First-principles data

According to MS0, TiNbMoGa (P4mm) has a volume of 16.1 Å³ per atom.
According to LAK, Mg2CaBN3 (P63/mmc) (-1.5% biaxial (0001) strain at constant perpendicular cell length) has an E(ε) − E(0) of 4.403 meV per atom and an average in-plane stress (σxx + σyy)/2 (tensile > 0) of -3.328 GPa.
At the DFT-r2SCAN level, ZrAgGa5 (P4/mmm) shows a formation energy from the elements of -0.15 eV/atom.
When unstrained SnO2 (P42/mnm) is measured, the band gap is 3.5 eV (approximate). At the DFT (LDA) level, rutile SnO2 (P42/mnm) (-3.6% biaxial strain in the (100) plane, other dimensions held) shows a computed bandgap of 2.03 eV.
At the DFT-PBEsol level, AuAlSe2 (I-42d) (remark: without LO-TO splitting) shows a highest Γ-point phonon frequency of 344 1/cm.
At the TM level, W2CuCS2 (P3m1) shows a formation energy from the elements of -0.16 eV/atom.
At the DFT-r2SCAN level, CdPbGeO4 (Pmc21) (+1.6% biaxial (100) strain at constant perpendicular cell length) shows an average DOS within approximately ±0.4 eV of the Fermi level of 0.107 states/eV per atom, an E(ε) − E(0) of 3.616 meV per atom and an average in-plane stress (σxx + σyy)/2 (tensile > 0) of 2.504 GPa.
At the SCAN level, Na3BiSe4 (I-42m) (remark: doubtful) shows a harmonic average of the effective mass of holes over crystal directions of 1.571 m_0.
At the DFT-HSE06 level, AgAlS2 (R-3m) (-1.2% uniaxial deformation along [1-100]) shows an average lateral strain of 0.264 %.
At the DFT-r2SCAN level, Li2GeSSe2 (Cmc21) shows a volume of 22.7 Å³ per atom.
According to vdW-DF3-opt2, La2Pd2SiAs (P-6m2) (remark: doubtful: it includes the strain energy of another functional's geometry) has a formation energy from the elements of -1.08 eV/atom.
At the AM05 level, CrAsSiO (P4/nmm) (remark: doubtful) shows an average DOS within approximately ±0.2 eV of the Fermi level of 0.297 states/eV per atom.
At the HSE06+D3(BJ) level, BiSbSeTe2 (P2/m) (-0.75% uniaxial deformation along [010]) shows a computed bandgap of 0.22 eV.
At the r²SCAN+D3(BJ) level, Al6P2AsSb3 (P3m1) (-1.5% biaxial strain in the (11-20) plane) shows an E(ε) − E(0) of 5.055 meV per atom and an average in-plane stress (σxx + σyy)/2 (tensile > 0) of -2.182 GPa.
In experiments on LiO (P63/mmc), the optical gap is 3.0 eV (powder, 295 K, UV/Vis diffuse reflectance). According to PBE0, LiO (Pnma) has a computed bandgap of 5.09 eV.
At the SCAN0 level, LaNaS2 (R3m) (in the LaInS2 lattice) shows a computed bandgap of 4.61 eV.